Calculated properties

Task: estimate the DFT-PBE result for cubic barium chloride (space group Fm-3m) (under uniaxial strain of -0.75% in the [001] direction).
Answer: strain energy E_s 0.296 meV atom⁻¹ and uniaxial stress σ (positive in tension) -0.315 GPa

Task: estimate the DFT-PBEsol result for α-quartz silica.
Answer: shear sound speed (polycrystalline) 3.561 km s⁻¹ and θ_D from the mean sound velocity 507.6 K
Measurements on it find a transverse speed of sound of 4.09 km/s (295 K, Voigt-Reuss-Hill average of measured elastic constants) and a Debye temperature of 586 K (quartz, single crystal).